Calculated properties

AlKO2 (No. 122) by the RPA on formation and cohesion (on PBEsol's orbitals) => formation energy by the RPA -2.82 eV per atom, cohesive energy by the RPA 5.03 eV per atom; vs expt.: AlKO2 (Pbca): formation enthalpy -1141 kJ/mol (298 K)
BiB5O9 (No. 1) by r²SCAN => density 3.12 g/cm³, energy above competing phases 53 meV/atom, cohesive energy 6.25 eV/atom
Ca3SbN (No. 221) by diffusion Monte Carlo on cohesion (with LDA's fixed nodes, against r2SCAN) => correction by diffusion Monte Carlo to the cohesive energy -0.22 eV per atom
TaAlSrO5 (No. 15) by r²SCAN => density 5.87 g/cm³, energy above competing phases 9 meV/atom, cohesive energy 6.76 eV/atom
ThLa2O4Cl2 (No. 139) by r²SCAN => volume 18 Å³/atom
YLuLi2O4 (No. 119) by r²SCAN => volume 12 Å³/atom
α-Fe2O3 (No. 167) by a study of an altermagnet's splitting in HSE06 (with r2SCAN+U+rVV10's k-mesh correction) => mean altermagnetic splitting in HSE06 0.075 eV
MnBO3 (No. 148) by r2SCAN+rVV10 (remark: the magnetic order is undecided) => net moment 0.2 μB/atom
Au2CaGe2 (No. 139) by GGA-PBE => net moment 0.0 μB/atom
Mn2PO5 (No. 15) by a learned potential, on a structure that the potential relaxed and DFT didn't => volume by a learned potential, on a structure that it relaxed and DFT didn't 11.33 Å³ per atom, formation energy by a learned potential, on a structure that it relaxed and DFT didn't -2.352 eV per atom, energy above rivals by a learned potential, on a structure that it relaxed and DFT didn't 25 meV per atom
YCo4B (P6/mmm), no spin by r²SCAN => density 7.86 g/cm³, cohesive energy 4.94 eV/atom, states at Fermi level 1.083 per eV per atom
MnCsO2 (No. 15) by r2SCAN+U => density 3.85 g/cm³
SbSeBr (No. 62) by optB86b-vdW => net moment 0.0 μB/atom
MgLiF3 (No. 161) by PBE0 => net moment 0.0 μB/atom
type-d CuKF3 by r²SCAN => volume 13 Å³/atom; vs expt.: CuKF3 (I4/mcm): volume 13.48 Å³/atom (diffraction)
K5Au9 (R3m) by r²SCAN => density 9.61 g/cm³, energy above competing phases 18 meV/atom, cohesive energy 2.83 eV/atom, states at Fermi level 0.25 per eV per atom
Sb2SeS2 (No. 4) by r2SCAN+rVV10 => volume 29 Å³/atom
Pt4CaGe2 (No. 140), nonmagnetic calculation by r²SCAN => density 12.83 g/cm³, cohesive energy 5.26 eV/atom, states at Fermi level 0.32 per eV per atom
Li2Mg3Te4 (P-43m) by a fit to the RPA's screening (on r2SCAN's bands) => inverse range of the screening 1.10 Å⁻¹
Rb2WS4 (Ama2) by HSE => calculated least direct gap 2.95 eV
matlockite (PbClF) (No. 129) by PBE0 => energy of formation -1.9 eV/atom; vs expt.: formation enthalpy -534.7 kJ/mol (298 K)
Re6BC2 (P63/mmc) by r²SCAN => density 18.23 g/cm³, energy above competing phases 4 meV/atom, cohesive energy 7.55 eV/atom, states at Fermi level 0.29 per eV per atom
ZnNa2Se2 (No. 72) by r²SCAN => calculated band gap 2.5 eV; vs expt.: band gap 2.9 eV (powder, diffuse reflectance)
Li4TiF7 (Imm2) by r2SCAN+U (remark: the magnetic order is undecided) => net moment 0.1 μB/atom